Computed values

formula & symmetry & system & theory & calculated smallest direct gap [eV] & measured \\
\hline
KSbN$_2$O$_8$ & R$\bar{3}$, No. 148 & - & PBE+U & 2.327 & - \\
hexagonal La$_2$O$_3$ & P$\bar{3}$m1, No. 164 & under an applied pressure of 3 GPa & r2SCAN meta-GGA & 4.362 & La2O3 (C-form, Ia-3): optical gap = 5.6 eV (film, onset of strong absorption, UV absorption edge) \\
wurtzite MgS & P63mc & - & r2SCAN meta-GGA & 4.154 & - \\
Li$_2$TaSbO$_6$ & P4/m, No. 83 & under an applied pressure of 3 GPa & HSE06@PBE & 4.221 & - \\
K$_4$Li$_2$AsP & Amm2, No. 38 & +1.5% (001) biaxial strain & optB88-vdW & 0.977 & - \\
MgAgAs-type TiPtGe & - & -0.5% (111) biaxial strain & DFT (PBEsol) & 1.800 & - \\
BaPbZr$_2$O$_6$ & Pmm2, No. 25 & - & PBE0@PBE & 5.647 & - \\
MgAl$_2$S$_4$ & - & nanosheet & DFT (PBE) & 2.243 & - \\
InGaN$_2$ & R3m, No. 160 & under an applied pressure of 1 GPa & DFT (PBEsol) & 0.203 & In0.5Ga0.5N (alloy, wurtzite, P63mc): band gap = 1.75 eV (film, 295 K, optical absorption) \\
TiSi$_2$O$_6$ & C222, No. 21 & fixed SnSi$_2$O$_6$ cell & r2SCAN meta-GGA & 4.548 & - \\
AlGa3P4 & P-43m & on the lattice of AlIn3P4 & PBE0 & 2.415 & - \\
YSc$_2$In$_2$N$_5$ & R$\bar{3}$m, No. 166 & (0001)-plane biaxial strain: +1.6%, cell clamped out of plane & DFT (PBE) & 1.279 & - \\
Bi2Se3 & - & sheet, +2% biaxial strain in its plane & HSE06 hybrid DFT & 1.701 & - \\
HfMoO5 & C2/m & - & HSE06@PBE & 3.658 & - \\
Ba$_2$ZrTiO$_6$ & P4/mmm, No. 123 & under uniaxial strain of -1% in the [001] direction & DFT (PBEsol) & 1.998 & - \\
Ga$_2$PAs & P3m1, No. 156 & - & HSE06 hybrid DFT & 2.009 & GaP0.5As0.5 (alloy, F-43m): smallest direct gap = 2.04 eV (polycrystal, 1e+17 carriers per cm³, 300 K, electroreflectance) \\